Simulation summary

PET-OMAD-S (machine-learned potential) gives ZrSi3CGe3 (space group P3m1) (remark: without LO-TO splitting) a highest phonon wavenumber at q = 0 (without LO–TO splitting) of 703 1/cm.
mBEEF predicts that Cs2NaScCl6 double perovskite (space group Fm-3m) (+2% biaxial strain in the (001) plane) has a strain-induced change in total energy of 2.301 meV atom⁻¹ and a half-trace of the in-plane stress tensor (compression negative) of 0.782 GPa.
GGA-PBEsol predicts that BaSr2Ca3 (space group P4/mmm) (-1% biaxial strain in the (100) plane) has a V/N of 46.9 Å^3/atom.
PBEsol+SOC predicts that VW3Se5Te3 (space group P3m1) has a magnetic moment per atom of 0.07 μ_B/atom.
RS-DDH gives C31H19N3 (space group Cc) (3 GPa) a calculated minimum vertical band gap of 3.716 eV.
rVV10 gives C2Br3N (space group P2_1/c) (1.5 GPa) (remark: doubtful) a hole effective mass (harmonic mean over directions) of 2.094 m₀.
r²SCAN gives CaIn2GeO6 (space group R-3) a CBM effective mass of 0.33 m₀.
mTASK predicts that Si10H16O5 (space group P1) (at 2 GPa) has a calculated VBM–CBM gap of 4.80 eV.
GGA-PBEsol gives CsRb2BiO4 (space group I-42m) a V/N of 24.5 Å^3/atom.
OFR2 predicts that Ba2FePtO6 (space group Fm-3m) has a magnetic moment per atom of 0.58 μ_B/atom.
r²SCAN-L gives Ta4Nb3W (space group P4/mmm) (uniaxially strained by +1.6% along [100]) a mean density of states in a window of roughly ±0.2 eV centred on E_F of 1.299 states/eV per atom.
HSE06+BSE predicts that TlSrF3 (space group Pm-3m) has a binding energy of the first direct exciton of 1.117 eV, an E_X (lowest bright state) of 4.775 eV, an onset of the high-absorption region (α ≥ 10/μm) of 4.552 eV, a reflectance R at λ = 589 nm of 7.836 % and a refractive index at 589 nm of 1.778.
r²SCAN predicts that ordered Sn0.5Ge0.5Se0.125S0.125Te0.75 (space group P-1) (-1.2% equibiaxial strain in (001)) has a largest S–ligand distance in the first coordination shell of 3.157 Å and an out-of-plane strain normal to (001) of 0.675 %.
LDA predicts that Pd2NiIn (space group P4/mmm) has a mean density of states in a window of roughly ±0.2 eV centred on E_F of 1.030 states/eV per atom, a Fermi velocity averaged over the Fermi surface of 2.695 10⁵ m/s, a spin polarization ratio near the Fermi energy of -17.64 % and a maximum atom-resolved spin moment of 0.203 Bohr magnetons.
As measured, WSnO4 (Pnna) has a = 5.627, b = 11.649, c = 4.997 Å (diffraction, on the paper's own axes). HSE predicts that WSnO4 (space group Pnna) has an a-axis length of 5.636 Å, a b lattice parameter of 11.73 Å, a cell parameter along the c axis of 5.028 Å, a density of 7.323 g/cm3, a mean NN distance of 1.890 Å and a shortest Sn–neighbor distance in the first coordination shell of 2.187 Å.
When unstrained MnCo2Sn (L2_1, Fm-3m) is measured, the ordered moment is 3.6 μB (for Mn). HSEsol predicts that MnCo2Sn (space group Fm-3m) (+1.5% (111) biaxial strain, out-of-plane dimension fixed) has a mean density of states in a window of roughly ±0.2 eV centred on E_F of 0.599 states/eV per atom, a spin polarization ratio near the Fermi energy of -53.66 % and a maximum atom-resolved spin moment of 3.836 Bohr magnetons.